{"compound": "tetragonal MnFeNi2", "space_group": "P4/mmm", "system": "biaxially strained by -3% in the (001) plane, cell otherwise fixed", "method": "MEAM (force field)", "energy relative to the unstrained cell [meV/atom]": 25.99, "mean in-plane stress, positive in tension [GPa]": -12.88}
{"compound": "tetragonal Sr5Mn2BiO10", "space_group": "I4/mmm", "method": "PBE+U", "lattice constant a [Å]": 5.452, "lattice constant c [Å]": 17.71}
{"compound": "tetragonal InGaScSb3", "space_group": "I4mm", "method": "MACE-MPA-0 (machine-learned potential)", "shear modulus (Hill average) [GPa]": 22.10, "Young's modulus (Hill average) [GPa]": 56.92, "elastic constant C11 [GPa]": 73.49, "elastic constant C12 [GPa]": 44.11, "elastic constant C13 [GPa]": 20.38, "elastic constant C33 [GPa]": 86.43}
{"compound": "orthorhombic Ag2NiGaF7", "space_group": "Imma", "method": "PBE+U", "lattice constant a [Å]": 7.377, "lattice constant b [Å]": 10.40, "lattice constant c [Å]": 7.847, "lab value": "a = 7.255, b = 10.28, c = 7.65 Å (powder, on the paper's own axes)"}
{"compound": "Hf3Zr3AlPb", "space_group": "R-3", "method": "DFT (LDA)", "remark": "doubtful: it includes the strain energy of another functional's geometry", "energy of formation [eV/atom]": -0.18}
{"compound": "perovskite CaRuO3", "method": "DFT (PBEsol)", "lattice constant a [Å]": 5.535, "lattice constant b [Å]": 7.591, "lattice constant c [Å]": 5.277, "density [g/cm³]": 5.665, "mean distance to the nearest neighbour [Å]": 2.037, "shortest distance from Ca to its first shell of neighbours [Å]": 2.269, "lab value": "a = 5.534, b = 7.662, c = 5.356 Å (synchrotron powder X-ray diffraction, on the paper's own axes)"}
{"compound": "CdSiN2", "space_group": "P3m1", "system": "at 3 GPa", "method": "LDA (VWN)", "calculated band gap [eV]": 0.00}
{"compound": "OsIrTe4", "space_group": "P2/m", "method": "DFT (r2SCAN)", "calculated band gap [eV]": 0.00}
{"compound": "trigonal LuF3", "space_group": "P-3m1", "system": "P = 8 GPa", "method": "GW (G0W0 from PBE)", "remark": "doubtful", "calculated band gap [eV]": 7.25}
{"compound": "rhombohedral In2Ga3SbAs4", "space_group": "R3m", "method": "SevenNet-l3i5+D3(BJ) (machine-learned potential)", "remark": "without LO-TO splitting", "top optical phonon [cm-1]": 236}
{"compound": "D022 NbPd3", "space_group": "I4/mmm", "method": "DFT (PBEsol)", "density [g/cm³]": 11.45, "mean distance to the nearest neighbour [Å]": 2.741, "lattice constant a [Å]": 3.876, "lattice constant c [Å]": 7.961, "mean distance from the Nb site to its 12 nearest neighbours [Å]": 2.766, "lab value": "a = 3.895, c = 7.913 Å (D022)"}
{"compound": "trigonal K2V2B2O7", "space_group": "P-31c", "method": "DFT (r2SCAN)", "net moment [μB/atom]": 0.00}